Formula; Symmetry; observed; Method; Average volume per atom [Å³ per atom]
Ba3ZnB5O10(PO4); Pmn21; -; r2SCAN; 12.6
CuInF6; R-3; -; r2SCAN; 12.5
BaInAlF6; P3m1; -; r2SCAN; 14.5
Ba4Bi3InO12; Im-3m; -; r2SCAN; 15.9
BaNi(SeO4)2; R-3; -; r2SCAN+U; 13.6
Sc3CoC4; Immm; volume = 11.11 Å³/atom (293 K, diffraction); r2SCAN; 11.1
NaMnSi2O6; C2/c; volume = 10.60 Å³/atom (diffraction); r2SCAN+U; 10.6
Cr3BO6; Pnma; volume = 9.14 Å³/atom (diffraction); r2SCAN+U; 9.2
BiIrO4; P21/c; -; r2SCAN; 12.6
Ga2P3O9F3; P63/m; -; r2SCAN; 12.6
Ca2GeSiN4; I-4; -; r2SCAN; 12.5
ordered Cd0.5Zn0.5Te; Cm; -; r2SCAN+rVV10; 31.3
Sm3CuSiS7; P63; -; r2SCAN; 21.0
Mn2Ti3O8; C2/m; -; r2SCAN+U; 11.3
inverse trirutile Cr2TeO6; -; volume = 10.35 Å³/atom (diffraction); r2SCAN+U; 10.4
kesterite Cu2ZnSiSe4; -; -; r2SCAN; 21.1
BaSr2CoO5; I4/mcm; -; r2SCAN+U; 15.4
half-Heusler TiIrAs; -; -; r2SCAN; 17.1
layered Li2MnO3; C2/m; volume = 8.24 Å³/atom (diffraction); r2SCAN+U; 8.2
orthorhombic LiCuVO4; -; volume = 10.29 Å³/atom (diffraction); r2SCAN; 10.1
SrLa2O4; Fd-3m; -; r2SCAN; 19.6
LiVP2O7; P21; -; r2SCAN+U; 11.8
Ti3WN4; Pm-3m; -; r2SCAN; 9.6
LiFeGe2O6; C2/c; LiFeGe2O6 (P21/c): volume = 11.13 Å³/atom (diffraction); r2SCAN+U; 10.9
SrLaVO4; I4mm; -; r2SCAN+U; 13.5
6H-perovskite Ba3CaRu2O9; -; volume = 14.64 Å³/atom (diffraction); r2SCAN; 14.7
Zn2Ge3O8; C2/m; Zn2Ge3O8 (P4332): volume = 10.65 Å³/atom (diffraction); r2SCAN; 10.3
chalcopyrite BeGeN2; -; -; r2SCAN; 9.2
Lu2Cu2O5; Pna21; volume = 12.50 Å³/atom (diffraction); r2SCAN; 12.5
ordered inverse spinel MgIn2O4; P4122; -; r2SCAN; 12.5
CuSeO4·H2O; P-1; volume = 10.67 Å³/atom (diffraction); r2SCAN; 10.7
USb2O6; C2/m; volume = 14.96 Å³/atom (diffraction); r2SCAN+rVV10; 14.7